Simulation summary

According to DFT-PBEsol, KScTe$_{2}$ (P6$_{3}$/mmc) has a formation energy of -1.24 eV/atom.

According to DD-r2SCANH+SOC, BaZnOTe (P6$_{3}$mc) has a theoretical band gap of 3.29 eV.

At the DFT-HSE06 level, Rb2TeO4 (I-42m) shows a theoretical smallest direct gap of 4.875 eV.

According to DFT-r2SCAN, NbSi$_{3}$C$_{3}$Sn (Pm) has a density of states within about 0.2 eV of the Fermi level of 0.316 states/eV per atom.

According to DFT-r2SCAN, ordered Ga$_{0.625}$Al$_{0.375}$As (P3m1) has a lowest optical phonon at the zone centre (negative if imaginary) of 31.48 cm⁻¹, a mean lattice thermal conductivity at 300 K of 31.96 W/(m K), a lattice thermal conductivity across the c axis at 300 K of 37.48 W/(m K), a lattice thermal conductivity along the c axis at 300 K of 20.91 W/(m K) and a mean lattice thermal conductivity at 300 K with a single isotope of each element of 32.47 W/(m K).

According to DFT-PBEsol, 211 MAX phase V$_{2}$AlC (under uniaxial strain of +1.5% in the [1$\bar{1}$00] direction) has a volume of 11.8 Å³/atom.

At the TASK level, ordered AlAs$_{0.5}$Sb$_{0.5}$ (P3m1) shows a hole mass (harmonic mean over directions) of 0.295 m_e.

According to rVV10, Ni$_{5}$SbTe$_{2}$ (I4/mmm) has an elastic constant C33 of 66.68 GPa, an elastic constant C44 of 28.58 GPa and a Poisson's ratio (Hill average) of 0.279.

At the DFT-r2SCAN level, PdAuNiSn$_{2}$ (P3m1) (remark: without LO-TO splitting) shows a highest zone-center phonon of 206 cm-1.

According to DFT-PBEsol, Cs$_{2}$AuCl (R3m) has an electron effective mass of 0.42 m_e.

According to DFT-r2SCAN, ordered Sn$_{0.25}$Ge$_{0.75}$Se$_{2}$ (C2) has a volume of 29.3 Å³/atom.

According to PET-OMAD-S (machine-learned potential), La$_{7}$YSe$_{12}$ (C2) has a transverse speed of sound in a polycrystal of 1.535 km/s and an elastic Debye temperature of 158.9 K.

At the B3LYP level, GaB$_{2}$NAs$_{2}$ (P3m1) shows a theoretical band gap of 1.30 eV.

According to DFT (LDA), Pb$_{2}$Cd$_{3}$S$_{3}$Te$_{2}$ (R3m) (remark: doubtful: it includes the strain energy of another functional's geometry) has a formation energy of -0.36 eV/atom.

At the DFT-r2SCAN level, L10 CoPt (under uniaxial strain of +1.2% in the [110] direction) shows a lattice constant a of 2.680 Å, a lattice constant c of 3.725 Å, a density of 15.77 g/cm³, a mean distance to the nearest neighbour of 2.644 Å, a shortest distance from Co to its first shell of neighbours of 2.644 Å and a longest distance from Co to its first shell of neighbours of 2.680 Å. Measurements on unstrained CoPt (P4/mmm) find a = 2.691, c = 3.684 Å (diffraction). Measurements on unstrained CoPt (phase not stated) find a density of 15.74 g/cm³ (annealed, partially ordered).

At the PET-OMAD-S+D3(BJ) (machine-learned potential) level, 4H-SiC shows a volume of 10.2 Å³/atom. When SiC (R3m) is measured, the volume is 10.33 Å³/atom (diffraction).